Calculated properties

## (210)-oriented PX-phase PbTiO<sub>3</sub> surface
r2SCAN+rVV10 results
surface energy per unit area: 0.7 J/m2

## NaBiNi<sub>2</sub>O<sub>6</sub> [P312]
r2SCAN+U results
formation energy: -1.1 eV atom⁻¹

## K2CdSiO4 [I-4]
DFT-r2SCAN results
hole self-trapping energy: 0.88 eV
energy of the self-trapped hole level above the valence band maximum: 2.21 eV

## SnS with a SnSe content of 50% and potassium doping of 10^17.5 cm⁻³, for a growth temperature of 400 °C and an anion share of 0.9
VASP (PBEsol with hybrid band edges) results
remark: an upper limit
log10 of the compensating charge concentration in cm⁻³: 12

## Li4TaO4F [C2/m]
DFT-HSE06 results
calculated direct gap E<sub>g</sub>^dir: 4.54 eV

## Li<sub>2</sub>(OH)I [Pnma]
DFT-r2SCAN results
formation energy: -1.6 eV atom⁻¹

## YOCl [R-3m]
r2SCAN+rVV10 results
mean atomic volume: 19 A^3/atom
measured: YOCl (P4/nmm): volume 16.75 Å³/atom (diffraction)

## RbAlO<sub>2</sub> [Fd-3m]
GW (G₀W₀@r2SCAN) results
calculated bandgap energy: 6.6 eV

## UAl<sub>4</sub> [I4/mmm]
DFT-r2SCAN results
theoretical density: 5.86 g/cm3
E<sub>hull</sub> (compound itself excluded from the hull): 88 meV atom⁻¹
cohesive energy: 4.10 eV atom⁻¹
density of states at the Fermi energy: 0.60 per eV per atom
measured: UAl4 (Imma): density 6 g/cm³ (293 K)

## ZnBeS2 [Pna21]
DFT-r2SCAN results
electronic part of the relative permittivity at the r²SCAN level: 5.23

## C [Fd-3m]
DFT-HSE06 results
calculated direct gap E<sub>g</sub>^dir: 6.99 eV
measured: smallest direct gap 7.06 eV (extrapolated to 0 K, by spectroscopic ellipsometry, on type IIa diamond, or 7.14 eV by another analysis of the spectra)

## Ir<sub>3</sub>Zn [Pmmn]
DFT-r2SCAN results
formation energy: 0.0 eV atom⁻¹

## CuBr-IV [P4/nmm]
DFT-HSE06 results
calculated direct gap E<sub>g</sub>^dir: 2.54 eV
measured: CuBr (F-43m): band gap 3.08 eV

## (100)-oriented Li<sub>2</sub>MgPt surface [Fm-3m]
DFT-PBE results
electron work function: 2.8 eV

## SrAgSF [P4/nmm]
DFT-r2SCAN results
bulk modulus B<sub>0</sub>: 65 GPa

## homoepitaxial Al(100) film grown at 100 ML/s, 385 K and −2% strain
DFT-PBE results
energy barrier for adatom migration on a terrace: 0.508 eV
energy barrier for descending a step: 0.563 eV

## HfO2: polar orthorhombic HfO2 with 1 La and 2 O added, and 1 Hf removed, in charge state −1, structure 2738e9
Our DFT code (PBEsol) results
energy relative to the initial configuration: 0.30 eV

## antiperovskite Fe3SnC [Pm-3m], (100) surface
PET-MAD, on structures that it relaxed and DFT didn't results
remark: on the Fe2C side of (100), with the saddle 0.43 eV below the gas
activation energy for dissociative chemisorption of H<sub>2</sub>(g) (ML potential energies and geometries): 0.00 eV

## Mg<sub>4</sub>Cu<sub>3</sub>Bi<sub>4</sub> [P-4m2]
DFT-r2SCAN results
formation energy: -0.2 eV atom⁻¹

## beta-NaFeO2-type LiGaS<sub>2</sub>, phosphorus-for-sulfur substitution
r2SCAN+rVV10, against HSE06's band edges results
position of the defect's donor level below E<sub>CBM</sub>: 3.28 eV
height of the impurity acceptor level above the valence-band edge: 1.84 eV
deepest defect transition level, from the nearer of the VBM and CBM: 1.84 eV

## ZrN (B<sub>1</sub>) phase at N richness 0.5
DFT-PBE results
average work function: 2.50 eV
WF spread: 503 meV

## H|Si3|H at +1.2% strain with 15×10¹² electrons per cm²
Our DFT code (LDA, rigid bands) results
band gap change due to the Stark effect: -13 meV

## crystal of MoS<sub>2</sub> grown at anion share 0.3 and a temperature of 1100 °C, with niobium doping of 10^20.5 per cm³
Our DFT code (r2SCAN) results
remark: in holes, at the solubility limit
log10 doping limit (cm⁻³): 20.55

## TiN: the TiN(001) surface with 2 O, 1 W and 3 H added, structure 8e690c
Our DFT code (PBEsol) results
energy relative to the initial configuration: -9.19 eV